crystal & symmetry & case & theory & remark & calculated largest E$_{g}$ near the Fermi energy [eV] & calculated electronic gap between occupied and empty levels [eV] & measured \\
\hline
Be4Se3S & P-43m & neutral O interstitial, 64-atom cell & HSE06@PBE & - & 3.279 & 3.279 & - \\
LiBaF$_{3}$ & #221 & - & MS2 & - & 7.086 & 7.086 & optical gap = 10.08 eV (single crystal, VUV absorption edge) \\
ordered Sc$_{0.5}$Ga$_{0.5}$N & #166 & neutral Sc vacancy, 28 atoms/cell & SCAN & doubtful: the moment doesn't fit the electron count, so bands are partly filled on this k-mesh & 2.062 & 0.000 & - \\
ordered In$_{0.25}$Ga$_{0.75}$Se$_{0.75}$S$_{0.25}$ & #156 & substitutional I on the Se site (site 1 of 3), substituted fraction x = 1/12 & PBE+D3 & doubtful: the moment doesn't fit the electron count, so bands are partly filled on this k-mesh & 0.384 & 0.000 & - \\
LiNbO3-type LiTaO$_{3}$ & - & - & HSE06@PBE & - & 5.678 & 5.678 & band gap = 4.5 eV (UV absorption edge) \\
Na2BrCl & P4/mmm & - & PBE+D4 & - & 4.611 & 4.611 & - \\
ordered Si$_{0.5}$Ge$_{0.5}$ & #1 & - & DFT-r2SCAN & - & 0.685 & 0.685 & Si0.5Ge0.5 (alloy, amorphous): optical gap = 1.43 eV (film, hydrogenated a-Si,Ge:H, about 50 at.% Ge, magnetron sputtered, Tauc plot) \\
spinel Sn3N4 & Fd-3m & - & DFT-r2SCAN & - & 0.931 & 0.931 & band gap = 1.6 eV (γ, spinel, direct, approximate) \\
ordered Si$_{0.875}$Ge$_{0.125}$ & #8 & neutral Ge vacancy, 32 atoms/cell & GFN1-xTB (tight binding) & - & 0.508 & 0.508 & - \\
ordered ZnSe$_{0.5}$Te$_{0.5}$ & #156 & substitutional Cd on the Zn site (next to 3 Se and 1 Te), substituted fraction x = 1/18 & HSE06@PBE & - & 1.500 & 1.500 & undoped ZnSe0.5Te0.5 (alloy, F-43m): band gap = 2.12 eV \\
Pb3SSeTe & P3m1 & aluminum incorporated on the lead sublattice (next to 3 S and 3 Te), 1 out of 12 & DFT-PBE & - & 0.696 & 0.000 & - \\
ordered TiSi$_{0.5}$Ge$_{0.5}$O$_{4}$ & #71 & - & HSEsol & - & 2.723 & 2.723 & - \\
NaZnP & P4/nmm & Li substituting for Zn, under +3% of biaxial strain in the (001) plane, 1 in 8 & PBE+D3(BJ) & - & 0.803 & 0.000 & - \\
Sn$_{3}$S$_{4}$Se$_{2}$ & #164 & substitutional Br on the Se site, substituted fraction x = 1/8 & rev-vdW-DF2 & - & 0.669 & 0.000 & - \\
La$_{2}$Si$_{3}$N$_{4}$O$_{3}$ & #113 & substitutional B on the Si site (next to 4 N), with 8.33% boron & PBE+D3 & - & 2.491 & 0.190 & - \\
SnBiSbTe$_{4}$ & #160 & neutral Sb antisite on the Te site (next to 3 Sb and 3 Sn), 28 atoms/cell & DFT (LDA) & - & 0.274 & 0.000 & - \\
Hf3S5Te & - & sheet & DFT-HSE06 & - & 1.633 & 1.633 & - \\
ordered Ga$_{0.6}$Al$_{0.4}$As & #8 & - & MS2 & - & 1.274 & 1.274 & Ga0.6Al0.4As (alloy, F-43m): band gap = 1.92 eV (film, 296 K, band-edge photoluminescence peak energy, composition by AES) \\
ordered Sc$_{0.75}$Al$_{0.25}$N & #65 & neutral Al vacancy, 32 atoms/cell & DFT (LDA) & - & 0.339 & 0.000 & - \\
ordered Ga$_{0.125}$Al$_{0.875}$N & #6 & - & DFT-PBEsol & - & 3.782 & 3.782 & - \\
ordered ZrS$_{0.5}$Se$_{1.5}$ & #8 & - & PBE0@PBE & - & 2.039 & 2.039 & - \\
HfSSe & #156 & neutral Hf vacancy, 27 atoms/cell & optB88-vdW & - & 1.060 & 1.060 & - \\
Cd$_{3}$SSe$_{2}$ & #156 & substitutional Br on the Se site (site 1 of 4), with 25% bromine & DFT-r2SCAN & - & 0.575 & 0.000 & - \\
CsCaI2Br & Pmmm & neutral I-on-Br antisite, 30-atom cell & PBE+D3(BJ) & - & 3.631 & 3.631 & - \\
CaCl2-type TiO$_{2}$ & #58 & -1.2% biaxial strain in the (100) plane & DFT-HSE06 & - & 3.434 & 3.434 & unstrained TiO2 (phase not stated): band gap = 3.05 eV (at T above 800 K) \\
ordered W$_{0.5}$Mo$_{0.5}$Se$_{0.5}$Te$_{1.5}$ & #156 & neutral Te vacancy (site 2 of 3), 24 atoms/cell & HSE06@PBE & - & 0.657 & 0.657 & - \\
cubic RbMgF$_{3}$ & - & substitutional Sr on the Rb site, with 12.5% strontium & DFT-PBEsol & - & 6.809 & 0.000 & - \\
ordered Zn$_{0.5}$Cd$_{0.5}$In$_{2}$S$_{4}$ & #119 & - & r2SCAN+rVV10 & - & 1.816 & 1.816 & - \\
MgZnO2 & P3m1 & neutral O vacancy (site 5 of 6), 36-atom cell & BLYP & - & 1.197 & 1.197 & Mg0.5Zn0.5O (alloy): band gap = 4.5 eV (film) \\
AlSb & - & substitutional Cd on the Al site, substituted fraction x = 1/27 & DFT (LDA) & - & 1.077 & 0.000 & undoped AlSb (F-43m): band gap = 1.6 eV \\
YScTa$_{2}$O$_{8}$ & #3 & neutral O vacancy (next to 2 Ta and 1 Y), 24 atoms/cell & DFT (LDA) & - & 2.512 & 1.014 & - \\
2H-SiC & P63mc & B substituting for C, under +1.5% of biaxial strain in the (0001) plane, 1 in 18 & DFT (LDA) & - & 2.146 & 0.000 & undoped SiC (2H, P63mc): band gap = 3.35 eV (indirect) \\